Calculated properties

La₃YO (Pm3̄m, cubic)
functional: r2SCAN+SOC
average volume per atom: 28.0 Å3/atom

SnSi3 (Pmma)
functional: rMS-RPBEl
average volume per atom: 23.6 Å3/atom

Hf₂MoPd (Fm3̄m, cubic)
functional: DFT (LDA)
average volume per atom: 17.0 Å3/atom

Ni6SiGa (P4/mmm)
functional: TM
average volume per atom: 10.7 Å3/atom

TiRhPdCu (Pmmm)
functional: SCAN+rVV10
average volume per atom: 13.5 Å3/atom

TaHfW4Mo2 (P-4m2)
functional: PET-MAD-S 1.6 (machine-learned potential)
average volume per atom: 16.6 Å3/atom

YCo₂NiB (P4/mmm, tetragonal)
functional: DFT-HSE06
remark: doubtful: a missing or small moment may come from starting with too little spin, or none
average volume per atom: 12.0 Å3/atom

SiP (R3̄m, rhombohedral), +1% isotropic strain within the (0001) plane
functional: r2SCAN+rVV10
average volume per atom: 20.7 Å3/atom
lab value: unstrained SiP (Cmc21): volume = 20.64 Å³/atom (293 K, diffraction)

BaIrNiCu (R3m, rhombohedral)
functional: HSE12+SOC
average volume per atom: 20.9 Å3/atom

Sr2CuZn (Amm2)
functional: DFT (LDA)
average volume per atom: 26.4 Å3/atom

NiCuAl (Cmcm, orthorhombic)
functional: AM05
average volume per atom: 11.6 Å3/atom

PtCl2Br2 (P2/m)
functional: r2SCAN+D3(BJ)
remark: doubtful
average volume per atom: 24.3 Å3/atom